Compound	Symmetry	System	observed	Theory	Remark	Calculated minimum direct band gap [eV]
In2TeS	Fmmm	-	-	LAK	-	0.363
Sc2InN3	C2/m	+1.5% uniaxial deformation along [001]	-	DFT-PBEsol	-	1.218
Pb2SeTe	P3m1	-	PbSe0.5Te0.5 (alloy, Fm-3m): band gap = 0.3 eV (300 K, optical gap)	WC	-	0.795
Y2O2Se	P-3m1	+2% axial strain along [0001] at fixed cross-section	-	DFT-PBEsol	-	2.217
SnSiO4	Cc	-	-	DFT-PBE	doubtful	2.832
Sr3O2Se	P-3m1	in the Sr3O2S lattice	-	WC	-	1.994
ZnP2O6	Cc	+2% axial strain along [100] at fixed cross-section	-	HSE06@PBE	-	6.815
BaCaTi2O6	Pmm2	-	-	GW (G₀W₀@PBE)	-	3.894
In2SeS	-	sheet	-	DFT-PBEsol	-	1.752
Na2ZnSnO4	C2221	-	-	DFT-r2SCAN	-	2.225
KLaTi2O6	P4/mmm	-	-	GW (G₀W₀@PBE)	-	3.561
Ga3NPAs	Imm2	-	-	DFT-HSE06	-	0.518
wurtzite SiC	-	biaxially strained by +1% in the (0001) plane	unstrained SiC (3C, F-43m): smallest direct gap = 6.0 eV (298 K)	GW (G₀W₀@PBE)	-	4.813
In2AlP2As	Cm	-	-	GW (G₀W₀@PBE)	-	1.562
GeSiO4	Cmmm	P = 6 GPa	-	GW (G₀W₀@PBE)	-	5.450
NaCl-type BaO	-	-	smallest direct gap = 3.98 eV (NaCl type, single crystal, 2 K, direct gap at X point)	DFT-HSE06	-	3.346
zinc-blende GaN	F-43m	-	band gap = 3.3 eV (zincblende, 0 K, direct)	LAK	-	2.327
Cd2B2O5	P-1	-	-	DFT-PBEsol	-	2.552
SnTeO4	Pnma	-	-	DFT-PBE	-	1.601
8H-ZnS	P63mc	-1% biaxial strain in the (0001) plane	unstrained ZnS (8H, P63mc): band gap = 3.83 eV	HSE06@PBE	-	3.449
MgZn3O4	Cm	+1% uniaxial deformation along [001]	Mg0.25Zn0.75O (alloy, wurtzite, P63mc): band gap = 3.8 eV (film, 300 K, optical absorption)	PBE+D3(BJ)	-	1.350
NbSe2Br2	C2/m	biaxially strained by +2.4% in the (001) plane	-	HSE06@PBE	-	1.272
MgZn4S4Se	R3m	-	-	DFT-HSE06	-	2.862
CaMg2AsBi	P3m1	-	-	revPBE+SOC	-	0.186